According to BEEF-vdW, In3ZnSc3Si2 (P-62m) has a volume of 20 Å³/atom.

At the PBEsol level, AlN (aluminum nitride) (R3m) shows a volume of 10 Å³/atom. Experimentally, AlN (P63mc) has a volume of 10.43 Å³/atom (diffraction).

At the PET-OMAD-S (machine-learned potential) level, NaK7Se4 (P-43m) shows a volume of 35 Å³/atom.

According to SOGGA11, Pd3Mg2Sb (C2/m) has a volume of 17 Å³/atom.

At the r2SCAN+D3(BJ) level, Ba2CaV2O8 (R-3m) shows a volume of 15 Å³/atom.

According to LDA, ZnCdMg2Te4 (Pmm2) has a volume of 32 Å³/atom.

At the WC level, Cs2PtF4Cl2 (I4/mmm) (+1% uniaxial strain along [001]) shows a volume of 21 Å³/atom.

According to PBEsol, SrZrPd2 (P4/mmm) (-1% biaxial strain in the (001) plane) (remark: doubtful: the k-mesh, or the interpolation on it, may be too coarse) has a volume of 21 Å³/atom.